- TiCoAl2 [P4/mmm]: PBEsol E<sub>f</sub> -0.4 eV per atom
- LuS [P6<sub>3</sub>/mmc]: r2SCAN E<sub>f</sub> -2.0 eV per atom; vs experiment: LuS (Fm-3m): formation enthalpy -416.6 kJ/mol (powder, 298 K, Knudsen effusion mass spectrometry with Gibbs-Duhem integration)